Simulation summary

Formula, Symmetry, Case, Method, Remark, Result
HfNi2B2, #139, "(112) face, spin-restricted", r2SCAN meta-GGA, -, specific surface energy 2.45 J/m2
La8Ga2Ti2O19, #6, -, HSE06 hybrid DFT, -, calculated energy gap 3.96 eV
Ag4HgGe2S7, #9, -, r2SCAN+rVV10, -, magnetization M 0.00 μ_B/atom
PdAsSe, P213, -, r2SCAN meta-GGA, -, formation energy per atom -0.38 eV atom⁻¹
BaPd2Bi2, P21/m, (11-2) surface, r2SCAN meta-GGA, -, specific surface energy 0.64 J/m2
IrBe4Al, #216, -, HSE06 hybrid DFT, -, calculated Eg^dir 1.43 eV; calculated band-gap energy (incl. SOC) 1.05 eV
thenardite-type Cd2SiO4, -, (010) face, r2SCAN meta-GGA, -, specific surface energy 0.92 J/m2
GdAg3Br6, C2, -, r2SCAN+rVV10, the magnetic order is undecided, magnetization M 0.70 μ_B/atom
Nb5Mo5Si6, Cm, (010) surface, r2SCAN meta-GGA, -, specific surface energy 2.23 J/m2
Ba16WGe16Si15, #146, -, r2SCAN meta-GGA, -, density ρ 5.11 g/cc; energy above the convex hull of competing phases 117 meV atom⁻¹; cohesion energy 4.03 eV atom⁻¹
K2MgSnTe4, #121, (110) face, r2SCAN+rVV10, -, specific surface energy 0.31 J/m2
ScMn6Ge6, #191, (0001) face, RPBE, -, H adsorption energy (RPBE) -0.71 eV; N adsorption energy (RPBE) -0.68 eV; RPBE adsorption energy difference E_ads(H) − E_ads(N) -0.034 eV
CuGeAsS, #9, -, HSE06 hybrid DFT, -, calculated energy gap 0.98 eV
NaSnO(AsO4), C2/c, -, r2SCAN+rVV10, -, cell volume per atom 12.6 Å3/atom
Zn12HfGe5O24, P1, (10-1) surface, r2SCAN meta-GGA, -, specific surface energy 1.07 J/m2
SiTe, Pnma, -, r2SCAN+D4, -, shear modulus 13 GPa; Young's modulus of elasticity 32 GPa
Ti3Ni4Si4, #71, "(110) face, spin-restricted", r2SCAN meta-GGA, -, work function 3.98 eV
Ni4Si5, #194, "(10-11) face, spin-restricted", r2SCAN meta-GGA, -, specific surface energy 1.59 J/m2
CdZr3N4, #139, -, r2SCAN meta-GGA, -, K0 233 GPa
ordered Mg0.8Zn0.2Se, #36, ion: Mn2+, "a hybrid's calculation of manganese's light (HSE06 ΔSCF on r2SCAN+U's structure, scaled to measurement)", -, Eem(Mn²⁺) 2.218 eV
stannite-type Cu2MgSnS4, -, "gap: HSE06, wavelength: 589, thickness: 500", "an independent-particle absorption spectrum (r2SCAN, shifted to HSE06's gap)", -, calculated blueshift of the optical absorption onset from the electronic band gap 0.03 eV; refractive index n (λ = 589 nm) 2.77; birefringence at a wavelength of 589 nm 0.253
Sr4MoO6, R-3c, -, r2SCAN+rVV10, -, site magnetic moment (max.) 0.99 μ_B; saturation magnetisation μ_0M_s 0.00 T; E(lowest non-FM order) − E(FM) -18 meV per magnetic atom
Zr2V3Ni, #194, (11-20) face, r2SCAN meta-GGA, -, work function 3.77 eV
TaTe5, #63, -, r2SCAN meta-GGA, -, formation energy per atom -0.19 eV atom⁻¹